Calculated properties

Compound & Symmetry & Case & Method & Result & experiment \\
\hline
PtTe$_{2}$Y$_{2}$ & No. 164 & - & PBE & calculated density 6.15 g/cc; E$_{hull}$ (compound itself excluded from the hull) 307 meV per atom; E$_{coh}$ 4.80 eV/atom & - \\
B$_{3}$Na$_{2}$Si & No. 166 & - & r2SCAN & formation energy per atom -0.1 eV/atom & - \\
Fe2NiRh & Pm-3m & - & r2SCAN & net magnetization 2.0 Bohr magnetons per atom & - \\
C$_{4}$F$_{2}$Pb & No. 2 & - & HSE06 & theoretical band gap E$_{g}$ 0.0 eV & - \\
MnNa$_{2}$O$_{3}$ & No. 12 & - & PBE & theoretical band gap E$_{g}$ 1.7 eV & - \\
SnGeTe2 & Pm & - & r2SCAN+rVV10 & cell volume per atom 30 A^3/atom & - \\
SZr & No. 129 & - & PBE & formation energy per atom -1.5 eV/atom & - \\
AsCrS$_{4}$ & No. 13 & - & PBE & net magnetization 0.0 Bohr magnetons per atom & - \\
AgAuF$_{4}$ & No. 124 & - & HSE06 & formation energy per atom -1.1 eV/atom & - \\
HgKNaTe$_{2}$ & No. 119 & - & HSE06 & theoretical band gap E$_{g}$ 0.9 eV & - \\
BF$_{4}$Li & No. 63 & - & PBE0 & theoretical E$_{g}$ (direct) 11.87 eV; calculated density 2.43 g/cc; E$_{hull}$ (compound itself excluded from the hull) 19 meV per atom & BF4Li (orthorhombic): density 1.967 g/cm³ \\
CrSbTe & No. 29 & - & r2SCAN+rVV10 & formation energy per atom -0.3 eV/atom & - \\
Ba3(PO4)2 & R-3m & - & r2SCAN & shear modulus μ 37 GPa; elastic modulus (E) 97 GPa & - \\
Ag$_{2}$Cs$_{4}$Te$_{3}$ & No. 63 & - & HSE06 & theoretical E$_{g}$ (direct) 2.23 eV & - \\
RbEuP2O7 & R3m & - & r2SCAN & cell volume per atom 17 A^3/atom & - \\
AgHgO$_{4}$V & No. 5 & - & PBE & net magnetization 0.0 Bohr magnetons per atom & - \\
CdO$_{6}$Ta$_{2}$ & No. 162 & - & HSE06 & theoretical band gap E$_{g}$ 5.0 eV & - \\
Cl$_{5}$Ta$_{3}$Te$_{2}$ & No. 2 & - & r2SCAN+rVV10 & calculated density 6.78 g/cc; E$_{hull}$ (compound itself excluded from the hull) 89 meV per atom; E$_{coh}$ 4.81 eV/atom & - \\
AsF$_{4}$Li & No. 5 & - & r2SCAN & shear modulus μ 5 GPa; elastic modulus (E) 13 GPa & - \\
Pt$_{2}$Yb & No. 227 & - & r2SCAN & cell volume per atom 18 A^3/atom & volume 17.90 Å³/atom (diffraction) \\
MnAs & Pnma & - & PBE & formation energy per atom -0.2 eV/atom & MnAs (P63/mmc): formation enthalpy -0.297 eV/atom (298 K) \\
CoScZnZr & No. 216 & - & PBE & cell volume per atom 17 A^3/atom & - \\
HgMn4Te4 & I4/mmm & - & r2SCAN & formation energy per atom -0.5 eV/atom & - \\
Na3Lu5Au2O10 & R-3m & gap: HSE06, wavelength: 589, thickness: 500 & r2SCAN with independent particles and HSE06's gap, at long wavelengths & static refractive index in the independent-particle approximation 2.09; long-wavelength birefringence in the independent-particle approximation 0.141 & - \\